Computed values

PBE gives LiNbO3 (P4mm) a volume of 12.9 Å^3/atom. In the lab, LiNbO3 (R3c) shows a volume of 10.61 Å³/atom (293 K, diffraction).
r2SCAN+D3(BJ)-ATM gives orthorhombic Ge₂CSe₆ (C222) (at 1.5 GPa) a volume of 28.4 Å^3/atom.
PBEsol predicts that tetragonal lanthanum iron aluminum oxide (La₂FeAlO₆) (I4/m) has a volume of 10.8 Å^3/atom.
PET-OMAD-S (machine-learned potential) predicts that hexagonal tantalum niobium vanadium nitride (Ta₃Nb₂VN₆) (P6̄) (-0.5% uniaxial strain along [0001]) has a volume of 10.9 Å^3/atom.
GFN1-xTB (tight binding) predicts that 6H-SiC (P6₃mc) has a volume of 11.3 Å^3/atom. Experimentally, it has a volume of 10.36 Å³/atom (6-layer polytype, diffraction).
PBEsol predicts that monoclinic indium gallium aluminum antimonide (In₃Ga₂AlSb₆) (Cm) has a volume of 31.7 Å^3/atom.
r2SCAN predicts that orthorhombic Hf₃Si₃N₈ (Imm2) (at 4 GPa) has a volume of 10.9 Å^3/atom.
PET-OMat-S (machine-learned potential) predicts that NaLi3Se2 (Cmme) has a volume of 29.1 Å^3/atom.
PBEsol predicts that rhombohedral Al₂NP (R3m) has a volume of 14.9 Å^3/atom.
PBEsol gives rhombohedral AlGa₆P₂As₅ (R3m) (+1% uniaxial strain along [0001]) a volume of 22.1 Å^3/atom.
PBE predicts that rhombohedral intermetallic Ti₁₃Co₈Al₉ (R3m) has a volume of 14.3 Å^3/atom.
PBEsol gives tetragonal Cu₂ScPS₂ (I4/mmm) (-3% uniaxial strain along [100]) a volume of 17.5 Å^3/atom.